Simulation summary

Q: What does r²SCAN give for La₄Ti₃O₁₂ (No. 148) (+0.8% biaxial strain in the (0001) plane)?
A: The volume is 12.5 Å³/atom.
As measured, unstrained La4Ti3O12 (R-3) has a volume of 12.33 Å³/atom (diffraction).

Task: estimate the rev-vdW-DF2 result for Pt₃TiTeSe₇ (No. 8).
Answer: energy of formation -0.50 eV/atom

Task: estimate the rSCAN result for BaIrGeO₆ (No. 149).
Answer: net moment 0.33 μB/atom

Task: estimate the GGA-PBEsol result for HgIn4P4Se (R3m).
Answer: energy of formation -0.21 eV/atom

Task: estimate the PET-MAD-S 1.6 (machine-learned potential) result for Sr₂Pt₄AgBi₃ (No. 115) (remark: doubtful: it relaxed to a cell whose proportions differ from the given one's by over 8%).
Answer: energy of formation -0.53 eV/atom

Task: estimate the HSE result for Rb₃KCa₂Pb₂ (No. 6) (+1.5% biaxial strain in the (100) plane, other dimensions held).
Answer: calculated band gap 0.00 eV

Q: What does r²SCAN give for Si₄CSn₃ (No. 160) (at 1 GPa)?
A: The calculated band gap is 0.00 eV.

Task: estimate the GGA-PBEsol result for CrNi₂S₄ (No. 2) (remark: not the ground state).
Answer: density of states within about 0.4 eV of the Fermi level 0.618 states/eV per atom and largest spin moment on one atom 1.749 μB

Task: estimate the PET-OMat-S (machine-learned potential) result for LaPdCuLi (R3m).
Answer: volume 20.3 Å³/atom

Q: What does r²SCAN give for NiGe₂ (No. 64) (+0.75% shear strain between [100] and [010])?
A: The mean distance to the nearest neighbour is 2.480 Å, the shortest distance from Ge to its first shell of neighbours is 2.476 Å and the longest distance from Ge to its first shell of neighbours is 3.062 Å.

Q: What does PET-OMat-S (machine-learned potential) give for Zr₁₀CrW (No. 2)?
A: The volume is 21.6 Å³/atom.

Q: What does GGA-PBEsol give for Pd₃Ag₂ (No. 123) (+2% biaxial strain in the (001) plane, other dimensions held)?
A: The density of states within about 0.2 eV of the Fermi level is 0.873 states/eV per atom, the energy relative to the unstrained cell is 12.68 meV/atom and the mean in-plane stress, positive in tension is 6.137 GPa.

Task: estimate the r²SCAN result for Zr₂Ir₃CuSi₄ (No. 115) (+3% biaxial strain in the (001) plane, other dimensions held).
Answer: density of states within about 0.2 eV of the Fermi level 0.418 states/eV per atom, energy relative to the unstrained cell 32.25 meV/atom and mean in-plane stress, positive in tension 10.41 GPa

Q: What does r²SCAN+D3(BJ) give for InAlPAs (No. 156) (-1.5% uniaxial strain along [1-100])?
A: The volume is 23.7 Å³/atom.

Q: What does GGA-PBEsol give for NbCoSi (F-43m)?
A: The elastic constant C44 is 113.5 GPa, the Poisson's ratio (Hill average) is 0.270, the longitudinal speed of sound in a polycrystal is 7.236 km/s, the transverse speed of sound in a polycrystal is 4.063 km/s and the elastic Debye temperature is 553.2 K.

Q: What does HSE give for SrMoS4 (I41/amd) (+1.5% biaxial strain in the (001) plane)?
A: The lattice constant a is 9.751 Å, the lattice constant c is 7.583 Å, the density is 2.873 g/cm³, the mean distance to the nearest neighbour is 2.319 Å, the shortest distance from Mo to its first shell of neighbours is 2.171 Å and the longest distance from Mo to its first shell of neighbours is 2.171 Å.

Q: What does GGA-PBEsol give for MgLaNi2P2 (P-3m1)?
A: The energy of formation is -0.94 eV/atom.

Q: What does r²SCAN give for CoNiInSb (No. 31)?
A: The density of states within about 0.2 eV of the Fermi level is 0.608 states/eV per atom.

Q: What does HSE give for Ca2TiO3F2 (P4/nmm)?
A: The calculated smallest direct gap is 4.814 eV and the hole mass (harmonic mean over directions) is 1.342 m_e.

Task: estimate the GGA-PBEsol result for YCuS₂ (No. 166).
Answer: calculated smallest direct gap 2.210 eV

Task: estimate the PET-OMAD-S (machine-learned potential) result for Al₃NAs₂ (No. 164) (remark: without LO-TO splitting).
Answer: top optical phonon 402 cm-1

Q: What does HSE06+D3 give for LiBiO2 (P21/m)?
A: The volume is 14.3 Å³/atom.
As measured, LiBiO2 (Ibam) has a volume of 14.51 Å³/atom (diffraction).

Q: What does GGA-PBEsol give for C₁₂H₃₀I₄N₂ (No. 12)?
A: The volume is 11.8 Å³/atom.
Experimentally, it has a volume of 11.72 Å³/atom (295 K, diffraction).

Task: estimate the GGA-PBEsol result for LaAlS3 (R-3c) (-1.5% uniaxial strain along [1-100]).
Answer: energy relative to the unstrained cell 0.832 meV/atom and uniaxial stress, positive in tension -0.973 GPa